{"compound": "RbKCl2", "space_group": "P4/mmm", "system": "(110) surface, 12.5 Å film", "method": "HSEsol", "ionisation energy [eV]": 7.06}
{"compound": "SnGe3", "space_group": "R3m", "system": "(11-20) surface, 8.3 Å film, hydrogen-capped", "method": "PBEsol", "CBM depth below vacuum [eV]": 3.72}
{"compound": "Li2Sc2Te3Se", "space_group": "R3m, #160", "method": "revPBE", "E_f [eV atom⁻¹]": -1.07}
{"compound": "β-PbF2", "system": "sodium dopant on a lead site, 1 in every 8 substituted", "method": "MACE-MPA-0 (machine-learned potential)", "substitutional energy [eV]": 0.11}
{"compound": "HfTa7C5", "space_group": "R3m, #160", "method": "PBE", "remark": "doubtful: it includes the strain energy of another functional's geometry", "mixing energy relative to Hf8C5 and Ta8C5 in the R-3m structure [meV per atom]": -9.373}
{"compound": "HfSiC2(11-20) surface", "space_group": "P3m1, #156", "system": "thickness t = 8.3 Å", "method": "PBE", "ionisation energy [eV]": 3.62}
{"compound": "InGaO3", "space_group": "R32", "system": "neutral In-on-Ga antisite, 40-atom cell", "method": "PBE", "average outward displacement of the defect's nearest neighbors [Å]": 0.111, "displacement d_max of the most displaced host atom [Å]": 0.152}
{"compound": "Cd2SeTe", "space_group": "P3m1, #156", "system": "bismuth dopant on a tellurium site, 1 in every 9 substituted", "method": "PBEsol", "remark": "doubtful", "net μ_spin per cell [Bohr magnetons]": 0.254, "maximum local spin moment [Bohr magnetons]": 0.057}
{"compound": "Co3Pd", "space_group": "Imm2, #44", "method": "MEAM (force field)", "lowest zone-centre optic mode frequency (negative when imaginary) [cm^-1]": 140.5}
{"compound": "NbW2(10-10) surface", "space_group": "P-3m1, #164", "system": "thickness t = 15.6 Å", "method": "rVV10", "remark": "doubtful: it includes the strain energy of another functional's geometry", "surface energy γ [J/m^2]": 3.55}
{"compound": "hcp Pb(0001) surface", "space_group": "P6_3/mmc, #194", "system": "thickness t = 11.7 Å", "method": "PET-OMAD-S (machine-learned potential)", "surface energy γ [J/m^2]": 0.28, "experiment": "Pb (fcc, Fm-3m): mean surface energy = 0.61 J/m² (value for 0 K)"}
{"compound": "TiVO4", "space_group": "P-42_1m, #113", "method": "r2SCAN+D3(BJ)-ATM", "total magnetic moment per atom [μB per atom]": 0.17}
{"compound": "Cd4SeTe3", "space_group": "R3m", "system": "P substituting for Se, 1 in 4", "method": "r²SCAN", "a-axis lattice constant [Å]": 4.531, "c-axis lattice parameter [Å]": 44.92, "avg. dopant–NN distance (4 neighbors) [Å]": 2.529, "ΔV/V (per-atom volumes) [%]": -1.000}
{"compound": "SnGeF4", "space_group": "P21", "method": "rVV10", "directionally averaged hole effective mass (harmonic mean) [m0]": 3.012}
{"compound": "TiSnSe4", "space_group": "C2/m", "method": "PBE+D3(BJ)", "V/N [Å^3/atom]": 23.2}
{"compound": "GaAlO3", "space_group": "R32, #155", "system": "germanium dopant on an aluminum site, 1 in every 8 substituted", "method": "PBEsol", "a-axis lattice constant [Å]": 4.925, "c-axis lattice parameter [Å]": 13.31, "avg. dopant–NN distance (6 neighbors) [Å]": 2.039, "ΔV/V (per-atom volumes) [%]": 2.069}
{"compound": "Cs2TiCl3Br3(11-20) surface", "space_group": "R3m, #160", "system": "thickness t = 14.8 Å", "method": "r2SCAN+rVV10", "surface energy γ [J/m^2]": 0.20}
{"compound": "Ta2NbAl9(100) surface", "space_group": "C2/m, #12", "system": "thickness t = 4.2 Å", "method": "WC", "workfunction [eV]": 4.06}
{"compound": "BN", "space_group": "Fmm2, #42", "system": "biaxially strained by +0.75% in the (010) plane", "method": "rev-vdW-DF2", "a-axis lattice constant [Å]": 2.531, "b-axis length [Å]": 6.560, "c-axis lattice parameter [Å]": 4.377}
{"compound": "Al3BN4", "space_group": "Cmc2_1, #36", "method": "B3LYP", "computed maximum bandgap in the neighbourhood of the Fermi energy [eV]": 5.754, "computed HOMO-LUMO gap [eV]": 5.754}
{"compound": "fluorite-type PtAl2(110) surface", "system": "thickness t = 4.2 Å", "method": "PBEsol", "electronic DOS in a window of about ±0.2 eV centered on the Fermi energy [states/eV per atom]": 0.796}
{"compound": "PtNiGeSi", "space_group": "Pmm2, #25", "method": "PBEsol", "a-axis lattice constant [Å]": 3.338, "b-axis length [Å]": 3.360, "c-axis lattice parameter [Å]": 4.879, "mass density [g/cm^3]": 10.76, "mean nearest-neighbor separation [Å]": 2.357, "shortest interatomic distance d_min [Å]": 2.350}
{"compound": "TaNb2MoAl12", "space_group": "Pmmm, #47", "system": "germanium dopant on an aluminum site (site 6 of 6), dopant: Ge, 8.33%", "method": "r²SCAN", "a-axis lattice constant [Å]": 3.846, "b-axis length [Å]": 7.601, "c-axis lattice parameter [Å]": 8.463, "avg. dopant–NN distance (12 neighbors) [Å]": 2.832, "ΔV/V (per-atom volumes) [%]": -0.037}
{"compound": "HfTe5", "system": "S substituting for Te (next to 2 Hf and 1 Te) in a sheet, 3.33% S", "method": "PBE", "workfunction [eV]": 4.54}
{"compound": "Ti5NiBPb2", "space_group": "Amm2", "method": "LDA", "total magnetic moment per atom [μB per atom]": 0.00}
{"compound": "BaSi2", "space_group": "P6/mmm, #191", "system": "neutral missing barium atom, Ba-rich limit, 36-atom supercell", "method": "PBE", "remark": "doubtful: it includes the strain energy of another functional's geometry", "E_f [eV]": 2.53}
{"compound": "Te3Se", "space_group": "Im-3m", "method": "LAK", "remark": "doubtful", "ΔH_mix from the Pm-3m end members Te and Se [meV per atom]": -17.74}
{"compound": "Sn5S7Se3", "space_group": "Cm, #8", "system": "two-dimensional (2D) nanosheet, 2-layer-thick film", "method": "PBE+D3(BJ)", "remark": "doubtful", "CBM depth below vacuum [eV]": 5.29}
{"compound": "Mg5Se2Te3(100) surface", "space_group": "C2/m, #12", "system": "thickness t = 9.2 Å", "method": "PBEsol+D3", "CBM depth below vacuum [eV]": 3.66}
{"compound": "CoAl(100) surface", "space_group": "Pmmn, #59", "system": "thickness t = 9.4 Å", "method": "PBE", "electronic DOS in a window of about ±0.2 eV centered on the Fermi energy [states/eV per atom]": 0.983, "spin polarisation of the electronic states near the Fermi level [%]": -22.72, "maximum local spin moment [Bohr magnetons]": 1.029}
{"compound": "Zn2TeS", "space_group": "P-4m2, #115", "method": "MACE-MPA-0+D3(BJ) (machine-learned potential)", "mixing energy relative to ZnTe and ZnS in the F-43m structure [meV per atom]": 64.24}
{"compound": "ScAgO2", "space_group": "P6_3/mmc, #194", "system": "magnesium dopant on a silver site, dopant: Mg, 12.5%", "method": "HSE06", "computed maximum bandgap in the neighbourhood of the Fermi energy [eV]": 2.571, "computed HOMO-LUMO gap [eV]": 0.081, "experiment": "undoped ScAgO2 (R-3m): optical gap = 3.8 eV (powder, diffuse reflectance)"}